| compound | symmetry | system | measured | method | remark | volume [Å3/atom] |
|---|---|---|---|---|---|---|
| AgCuGa2Te2S2 | C2 | - | - | PBE0 | - | 24 |
| Ta4AlGe | I422 | - | - | HSE | - | 17 |
| CrP2 | P-6m2 | - | - | PET-OMat-S+D3(BJ) (machine-learned potential) | - | 14 |
| GaInSSe | R3m, rhombohedral | - | - | r²SCAN | doubtful: the cell may not be fully relaxed | 22 |
| rutile SnO2 | P42/mnm | -3% uniaxial strain along [001] | unstrained SnO2 (P42/mnm): volume 11.92 Å³/atom (diffraction) | MACE-MPA-0 (machine-learned potential) | - | 12 |
| Ir-Pt compound IrPt4 | I4/m, tetragonal | - | - | SCAN | - | 15 |
| Ag-Pd-Al compound Ag2Pd2Al3 | Imm2, orthorhombic | - | - | PET-OMAD-S (machine-learned potential) | - | 15 |
| La2S2Te | Immm, orthorhombic | - | - | GGA-PBEsol | - | 35 |